DFT results

- Pb$_3$HgS$_2$Se$_2$ (No. 8): DFT-PBE average volume per atom 33.8 Å3/atom
- ordered LuSe$_{0.75}$S$_{0.25}$ (No. 221): PW91 average volume per atom 21.7 Å3/atom
- rock salt sodium bromide (No. 225): r²SCAN+D3(BJ)-ATM average volume per atom 25.7 Å3/atom; vs measured: volume 26.64 Å³/atom (diffraction)
- ordered WS$_{0.75}$Se$_{1.25}$ (No. 8): PBE+D3(BJ) average volume per atom 18.9 Å3/atom
- BaMgBiCl (No. 129): RPBE average volume per atom 39.1 Å3/atom
- W$_3$Ta$_5$ (No. 35): PET-OMat-S (machine-learned potential) average volume per atom 17.4 Å3/atom
- MgSiO3 (R32): SevenNet-0 (machine-learned potential) average volume per atom 8.8 Å3/atom; vs measured: MgSiO3 (Pbca): volume 10.39 Å³/atom (diffraction)
- WTiS$_3$Te (No. 156): PBE+D3(BJ) average volume per atom 19.2 Å3/atom
- CaSe$_2$ (No. 139), uniaxial strain ∥ [001]: +1%: PBEsol+D3 average volume per atom 24.3 Å3/atom
- Pt$_2$AgCu$_5$ (No. 65), biaxially strained by +0.75% in the (010) plane: DFT-PBE average volume per atom 13.7 Å3/atom
- rubidium cadmium trifluoride (No. 221), biaxially strained by -2.25% in the (110) plane: DFT-PBE average volume per atom 17.8 Å3/atom
- Au$_2$ZnSnTe$_4$ (No. 121): PET-OMat-S (machine-learned potential) average volume per atom 32.7 Å3/atom
- Heusler LuCu$_2$In: RPBE average volume per atom 18.3 Å3/atom; vs measured: volume 17.24 Å³/atom (diffraction)
- Zr$_2$TiCrN$_4$ (No. 10): DFT-PBE average volume per atom 10.7 Å3/atom
- rock salt magnesium sulphide (No. 225): PET-MAD-S 1.6+D3(BJ) (machine-learned potential) average volume per atom 17.3 Å3/atom; vs measured: volume 17.61 Å³/atom (diffraction)
- 4H-tin(IV) sulfide: DFT (LDA) average volume per atom 21.9 Å3/atom
- HgTe (P3221), +0.75% biaxial strain in the (0001) plane: DFT-r2SCAN average volume per atom 33.1 Å3/atom; vs measured: unstrained HgTe (F-43m): volume 33.70 Å³/atom (diffraction)
- Ca$_6$BiSiN$_2$ (No. 225): r²SCAN+SOC average volume per atom 22.5 Å3/atom
- Ba$_2$SbNbTe$_6$ (No. 164): PET-OMat-S (machine-learned potential) average volume per atom 37.0 Å3/atom
- Na$_2$PdC$_2$ (No. 164), biaxially strained by +2.4% in the (0001) plane: WC average volume per atom 19.0 Å3/atom
- ZrS3 (P21/m), +1% biaxial strain in the (001) plane: rVV10 average volume per atom 21.7 Å3/atom
- ordered W$_{0.75}$Mo$_{0.25}$O$_3$ (No. 38), uniaxial strain ∥ [010]: -1.2%: PET-MAD-S 1.6 (machine-learned potential) average volume per atom 14.0 Å3/atom
- ordered Zn$_{0.75}$Cd$_{0.25}$S$_{0.75}$Se$_{0.25}$ (No. 38): DFT-r2SCAN average volume per atom 21.7 Å3/atom
- CaCdGeSe3 (P-6): DFT-PBE average volume per atom 27.1 Å3/atom
- ScZnTlC$_2$ (No. 115), at a pressure of 20 GPa: RPBE average volume per atom 14.4 Å3/atom
- PbGeCSi (No. 6), biaxially strained by +0.5% in the (001) plane: DFT-PBEsol average volume per atom 21.4 Å3/atom
- Hf$_5$TaCN$_5$ (No. 156), at a pressure of 8 GPa: DFT-r2SCAN average volume per atom 11.3 Å3/atom
- CsPbClBr2 (P4/mmm), at 2 GPa: PET-OMAD-S (machine-learned potential) average volume per atom 35.9 Å3/atom
- ordered Cd$_{0.75}$Hg$_{0.25}$S$_{0.75}$Se$_{0.25}$ (No. 6): Stillinger-Weber (force field) average volume per atom 25.6 Å3/atom
- SnVGe$_2$ (No. 25): DFT-PBEsol average volume per atom 22.4 Å3/atom
- 2H-Si$_{0.5}$Ge$_{0.5}$: GFN1-xTB (tight binding) average volume per atom 23.2 Å3/atom
- FeBiAsS (No. 129): DFT-PBE average volume per atom 21.4 Å3/atom